HfZrFeSi$_2$ (C2/m) by DFT (r2SCAN) => fractional change in magnetic moment per fractional change in volume 3.62, bulk modulus (K) 148 GPa
Rb5SbO4F2 (Amm2) by DFT (r2SCAN) => average electron effective mass 0.56 mₑ
HfMn2Ge2 (I4/mmm) by DFT (r2SCAN) => net magnetic moment μ 0.98 μ_B/atom
NiRu$_4$Ir (Amm2) by DFT (r2SCAN) => reflectance at 450 nm 72 %, reflectance at 550 nm 71 %, reflectance at 633 nm 70 %, reflectance at 650 nm 70 %
Ni$_4$CdP$_3$ (Imm2) by DFT (r2SCAN) => bare Drude plasma energy 3.74 eV, smallest eigenvalue of the unscreened plasma frequency tensor 3.24 eV, energy of the lowest-lying plasmon 19.25 eV, localized surface plasmon resonance quality factor −ε$_1$/ε$_2$ at 633 nm 0.01, total solar absorptance of an opaque surface 42 %, T$_{vis}$ of a 10 nm film 23 %
ThRuAl (Pnma) by DFT (r2SCAN) => unscreened plasma frequency 3.33 eV, v$_F$,rms 4.27 ×10⁵ m/s, ρλ 20.1 ×10⁻¹⁶ Ω m², smallest intraband plasma frequency 2.05 eV, ħω_p (max) 3.88 eV, ρλ product along the best axis 15.1 ×10⁻¹⁶ Ω m²
RbCdSbS3 (P21/m) by r2SCAN+rVV10 => average QTAIM charge of Rb 0.83 e, average QTAIM charge of Cd 0.85 e, average QTAIM charge of Sb 1.28 e, average QTAIM charge of S -0.98 e
SrCaB5O9Cl·H2O (P1) by DFT (r2SCAN) => elastic tensor component C$_{45}$ -2.4 GPa, elastic tensor component C$_{46}$ 5.2 GPa, elastic tensor component C$_{56}$ -7.7 GPa
LaAg$_{10}$Zn$_2$ (Fmmm) by DFT (r2SCAN) => La 5d orbital occupancy per atom 2.3, normalized first moment of the occupied La 5d projected density of states about E$_F$ -2.44 eV, La 4f orbital occupancy per atom 0.2, normalized first moment of the occupied La 4f projected density of states about E$_F$ -2.10 eV, Ag 4d orbital occupancy per atom 9.9, normalized first moment of the occupied Ag 4d projected density of states about E$_F$ -4.95 eV
FeCu$_5$Al$_2$ (P4/mmm) by DFT (r2SCAN) => imaginary part of the dielectric constant due to interband transitions at 3 eV 10, imaginary part of the dielectric constant due to interband transitions at 5 eV 6.7
Ca$_3$Ga$_2$Ge$_4$ (C2/m) by DFT (r2SCAN) => elastic tensor component C$_{44}$ 25.7 GPa, elastic tensor component C$_{55}$ 36.1 GPa, elastic tensor component C$_{66}$ 38.7 GPa, elastic tensor component C$_{15}$ 1.1 GPa, elastic tensor component C$_{25}$ -8.8 GPa, elastic tensor component C$_{35}$ -5.4 GPa
LaEuGe2O7 (C2) by DFT (r2SCAN) => net magnetic moment μ 0.55 μ_B/atom
CaNiGe$_3$ (I4mm) by DFT (r2SCAN) => ΔE$_f$ -0.44 eV per atom
Sr(SH)$_2$·2H$_2$O (C2/m) by r2SCAN+rVV10 => ΔE$_f$ -1.06 eV per atom
Mg$_3$ZrRh$_4$ (P4/mmm) by DFT (r2SCAN) => Zr 4d contribution to N(E$_F$) in states per eV per Zr atom 0.36, Rh 4d contribution to N(E$_F$) in states per eV per Rh atom 0.39
Tl$_3$ZnBr$_5$ (I4/mcm) by r2SCAN+rVV10 => Tl 6s orbital occupancy per atom 1.9, occupied Tl 6s band center relative to the valence band maximum -3.55 eV, Tl 6p orbital occupancy per atom 0.8, Zn 3d orbital occupancy per atom 10, occupied Zn 3d band center relative to the valence band maximum -6.16 eV, Br 4p orbital occupancy per atom 5.5
Ag$_6$ZnAl$_2$ (C2/c) by DFT (r2SCAN) => Ag 4d contribution to N(E$_F$) in states per eV per Ag atom 0.037, Zn 3d contribution to N(E$_F$) in states per eV per Zn atom 0.004, Al 3p contribution to N(E$_F$) in states per eV per Al atom 0.33
Cu$_8$Sn (I4/mmm) by DFT (r2SCAN) => imaginary part of the dielectric constant due to interband transitions at 0.5 eV 102, imaginary part of the dielectric constant due to interband transitions at 0.75 eV 47, imaginary part of the dielectric constant due to interband transitions at 1 eV 19, imaginary part of the dielectric constant due to interband transitions at 1.25 eV 9.1, imaginary part of the dielectric constant due to interband transitions at 1.5 eV 5.2, imaginary part of the dielectric constant due to interband transitions at 2 eV 4.9
ordered K$_{0.5}$Na$_{0.5}$HgBr$_3$ (R$\bar{3}$) by r2SCAN+rVV10 shifted to the HSE06 gap => direct absorption onset at α = 1 μm⁻¹ 3.57 eV, computed absorption onset energy minus bandgap 0.01 eV, direct absorption onset at α = 10 μm⁻¹ 4.02 eV, direct-transition absorption coefficient α(589 nm) 0.00 per μm, ideal solar conversion efficiency of a 0.5 micron thick PV cell without phonon-assisted absorption 1.0 %
Hf4C2AsTe (P-6m2) by DFT (r2SCAN) => volume-specific absorption cross-section σ$_{abs}$/V of a small sphere in H₂O (400–700 nm) 18 μm²/μm³, volume-specific absorption cross-section σ$_{abs}$/V of a small sphere in H₂O (700–1350 nm) 5.4 μm²/μm³
Mn$_2$Rh$_5$GeB$_2$ (P4/mbm) by DFT (r2SCAN) => average QTAIM charge of Mn 0.98 e, average QTAIM charge of Rh -0.47 e, average QTAIM charge of Ge 0.35 e, average QTAIM charge of B 0.01 e
W by DFT (r2SCAN) (remark: metallic, and in good metals electrons carry most of the heat) => κ$_{el}$ at 300 K from the Wiedemann–Franz relation 140 W/m-K, bulk-to-shear modulus ratio 1.98, v$_l$ 5.30 km s⁻¹, transverse sound velocity 2.91 km s⁻¹, v$_m$ 3.24 km s⁻¹, Θ$_D$ 384 K, lower limit of lattice thermal conductivity 0.98 W/m-K [expt.: longitudinal speed of sound 5.41 km/s, transverse speed of sound 2.89 km/s (polycrystal, 295 K), Debye temperature 400 K (calorimetric, low-temperature limit)]
K$_3$PrEr$_2$Se$_6$ (C2/m) by r2SCAN+rVV10 => K 3p orbital occupancy per atom 6.0, occupied K 3p band center relative to the valence band maximum -13.13 eV, Pr 5d orbital occupancy per atom 1.8, Er 5d orbital occupancy per atom 1.8, Se 4p orbital occupancy per atom 4.9, occupied Se 4p band center relative to the valence band maximum -1.53 eV
Nb2RhIrSn2 (Pm) by DFT (r2SCAN) => conduction-band effective mass along b 0.26 mₑ, effective mass of electrons in the plane perpendicular to that direction 0.27 mₑ